PBEsol run on Ta2InAl (I-4m2) finished: elastic constant C13 = 103.8 GPa, elastic constant C33 = 270.8 GPa, elastic constant C44 = 71.10 GPa, Drude plasma energy (mean over directions) = 4.275 eV, Drude plasma energy (in the basal plane) = 3.494 eV, Drude plasma energy (along c) = 5.516 eV
PBEsol run on CaFe2Si2 (I4/mmm), +2% uniaxial strain along [100] finished: lowest optical phonon at the zone centre (negative if imaginary) = 192.0 cm⁻¹
AM05 run on Al3NPAs (P3m1) finished: volume = 17.6 Å³/atom
r2SCAN run on AgCuIn2Se2S2 (P1) finished: volume = 24.5 Å³/atom
PBEsol run on BaPdCdGa (R3m), -2% uniaxial strain along [0001] (remark: without LO-TO splitting) finished: highest zone-center phonon frequency = 170 cm-1
WC run on CdPdAu6 (I4/mmm), at 2 GPa (remark: doubtful) finished: density of states within about 0.2 eV of the Fermi level = 0.310 states/eV per atom
r2SCAN run on LaLuO3 (Pnma), +2% biaxial strain in the (001) plane finished: energy relative to the unstrained cell = 8.849 meV/atom, mean in-plane stress, positive in tension = 4.721 GPa
rVV10 run on NiWTe (P3m1) finished: elastic constant C13 = 65.71 GPa, elastic constant C33 = 171.6 GPa, elastic constant C44 = 10.42 GPa, Poisson's ratio (Hill average) = 0.375, longitudinal speed of sound in a polycrystal = 3.220 km/s
SevenNet-l3i5 (machine-learned potential) run on Sr2RhGaN (P4/mmm) finished: formation energy = -0.42 eV/atom
PBEsol run on Ag2SrGeCl6 (R3) finished: lowest optical phonon at the zone centre (negative if imaginary) = 39.64 cm⁻¹, mean electronic relative permittivity = 4.159, long-wavelength refractive index (mean over directions) = 2.039, birefringence (extraordinary less ordinary index) = -0.029
r²SCAN+D3(BJ)-ATM run on KLuO2 (P63/mmc), on the lattice of KYO2 finished: calculated band gap = 4.01 eV
r²SCAN+SOC run on BaAgAl6 (P4/mmm) finished: volume = 21.5 Å³/atom
r2SCAN run on Mg2Rh4ZnSi (P4/mmm) finished: density = 8.509 g/cm³, mean distance to the nearest neighbour = 2.580 Å, lattice constant a = 4.230 Å, lattice constant c = 6.039 Å, mean distance from the Zn site to its 8 nearest neighbours = 2.637 Å
PBEsol run on Sc2InGaN4 (R3m), +0.8% uniaxial strain along [0001] finished: lattice constant a = 3.157 Å, lattice constant c = 30.87 Å, density = 6.179 g/cm³, mean distance to the nearest neighbour = 2.211 Å, shortest distance from N to its first shell of neighbours = 2.170 Å, longest distance from N to its first shell of neighbours = 2.308 Å
r²SCAN+rVV10 run on r-boron nitride, +0.75% biaxial strain in the (0001) plane finished: volume = 8.9 Å³/atom; vs experiment: unstrained BN (F-43m): volume = 5.91 Å³/atom (diffraction)
r2SCAN run on MgAuCuGa (F-43m) finished: density of states within about 0.2 eV of the Fermi level = 0.209 states/eV per atom, mean Fermi velocity = 13.18 10⁵ m/s